First-principles data

| Crystal | Space group | System | lab value | Functional | Remark | Result |
|---|---|---|---|---|---|---|
| B1 magnesium selenide | - | under uniaxial strain of -4.5% in the [111] direction, other dimensions fixed | unstrained MgSe (zincblende, F-43m): band gap 4.0 eV | LDA | - | calculated band gap 1.40 eV |
| orthorhombic tin lead silicide (Sn3PbSi2) | Imm2 | - | - | PBEsol | - | lowest optical phonon frequency at Γ (imaginary shown as negative) 29.61 cm^-1 |
| orthorhombic potassium platinum selenide (K2PtSe2) | Cmc2_1 | - | - | r2SCAN | - | calculated Eg (direct) 1.746 eV |
| tetragonal Ca3AsClBr2 | P4/mmm | - | - | HSE06 | - | calculated Eg (direct) 2.544 eV |
| rhombohedral ordered PbS0.2Se0.8 | R3m | - | - | HSE06 | - | electron band mass 0.40 m_e |
| monoclinic ordered Cs2Si0.5Ge0.5S3 | Cm | - | - | PBEsol | - | modulus of rigidity (Hill average) 6.68 GPa; isotropic Young's modulus in the Voigt–Reuss–Hill (VRH) scheme 17.55 GPa; maximum zone-centre phonon frequency ω_max of the modelled cell 570.9 cm^-1; E_mix (ref. Cs2SiS3 and Cs2GeS3, both C2/m) 0.639 meV atom⁻¹; νH 0.313; longitudinal sound velocity vl (polycrystalline) 2.658 km/s |
| TaNiAl2 | P4/mmm | - | - | HISS | - | bulk modulus B0 177 GPa |
| HfTaGe4 | C2/m | - | - | HSE06 | - | calculated band gap 0.00 eV |
| rhombohedral InMn2SbO6 | R3 | - | InMn2SbO6 (alloy, R3): ordered moment 3.2 μB (for Mn, 2 K, neutron powder diffraction) | LDA | not the ground state | D(E) averaged from about 0.2 eV below to about 0.2 eV above EF 0.264 states/eV per atom; spin polarization ratio near the Fermi energy 93.96 %; largest single-site spin moment (m_max) 4.472 μB |
| trigonal ordered Ta0.5Nb0.5TiC | P3m1 | in the TaNbMo2C2 lattice | - | HSE06 | - | D(E) averaged from about 0.2 eV below to about 0.2 eV above EF 0.752 states/eV per atom |
| tetragonal AlB3N4 | P-4m2 | under uniaxial strain of +3% in the [110] direction, other dimensions fixed | - | evGW0@r²SCAN | - | calculated band gap 4.88 eV |
| N | C2/c | at 4 GPa | N2 (Pa-3): optical gap 8.5 eV (film, 6 K, VUV absorption) | HISS | - | calculated Eg (direct) 10.24 eV |
| monoclinic Hg4O2TeS | Cm | - | - | LDA | doubtful: it includes the strain energy of another functional's geometry | E_mix (ref. Hg2OS and Hg2OTe, both Cm) 0.888 meV atom⁻¹ |
| tetragonal ordered CsMg0.5Cd0.5As | P-4m2 | - | - | BEEF-vdW | - | hole eff. mass (directional harmonic avg.) 0.541 m_e; modulus of rigidity (Hill average) 12.16 GPa; isotropic Young's modulus in the Voigt–Reuss–Hill (VRH) scheme 29.23 GPa; stiffness matrix element C11 48.08 GPa; stiffness matrix element C12 7.66 GPa |
| defect zinc-blende Si3P4 | - | -1.5% (110) biaxial strain | - | LMBJ | - | calculated Eg (direct) 0.700 eV |
| rhombohedral Mg4BeS3Te2 | R3m | - | - | SevenNet-l3i5 (machine-learned potential) | - | E_f -0.96 eV atom⁻¹ |
| monoclinic BiLaNa2Se3S | Pm | - | - | optB88-vdW | - | E_mix (ref. Na2LaBiS4 and Na2LaBiSe4, both P2/m) 8.514 meV atom⁻¹ |
| BaSi6N8O | Imm2 | -3.6% biaxial strain in the (001) plane, other dimensions held | - | r2SCAN | - | εs 10.4 |
| Ba3InO | Pm-3m | - | - | SevenNet-0 (machine-learned potential) | - | modulus of rigidity (Hill average) 15.16 GPa; isotropic Young's modulus in the Voigt–Reuss–Hill (VRH) scheme 40.61 GPa; stiffness matrix element C11 61.74 GPa; stiffness matrix element C12 32.19 GPa; stiffness matrix element C44 15.43 GPa; νH 0.339 |
| trigonal SnHf2SSe5 | P3m1 | under uniaxial strain of +2.4% in the [11-20] direction, other dimensions fixed | - | HSE06+D3(BJ) | - | lowest optical phonon frequency at Γ (imaginary shown as negative) 21.38 cm^-1 |
| orthorhombic V-Al compound V3Al | Cmmm | - | - | MS2 | - | D(E) averaged from about 0.2 eV below to about 0.2 eV above EF 1.200 states/eV per atom; mean Fermi speed 2.688 10⁵ m/s |
| hexagonal tantalum molybdenum indium carbide (TaMoInC) | P-6m2 | - | - | r²SCAN+SOC | - | D(E) averaged from about 0.2 eV below to about 0.2 eV above EF 0.471 states/eV per atom |
| LiYS2 | P-3m1 | - | - | PBEsol | without LO-TO splitting | maximum zone-center phonon frequency (no LO-TO splitting) 380 cm^-1 |
| zinc-blende manganese mononitride | F-43m | - | - | RPA@r²SCAN | - | E_f -0.18 eV atom⁻¹ |